First-principles data

We ran HSE06@PBE on 2H-germanium carbide (wurtzite-type initial configuration) and found that its computed minimum direct band gap is 3.906 eV.

We ran PBE+D3(BJ) on Bi5AsSe3Te3 (P3m1) (+1% biaxial strain in the (0001) plane) and found that its V/N is 30.0 Å³ per atom.

Experiment gives unstrained NbAs (body-centred tetragonal, non-centrosymmetric (C4v), I41md) a highest zone-centre phonon of 275 cm⁻¹ (single crystal, 300 K, Raman spectroscopy). When niobium monoarsenide (I4₁md) ((001)-plane biaxial strain: -1%) is calculated with PET-OMAD-S (machine-learned potential) (remark: without LO-TO splitting), the maximum zone-center phonon frequency (no LO-TO splitting) is 278 1/cm.

We ran HSE06@PBE on a two-dimensional (2D) nanosheet of moly disulfide and found that its computed band gap is 2.18 eV.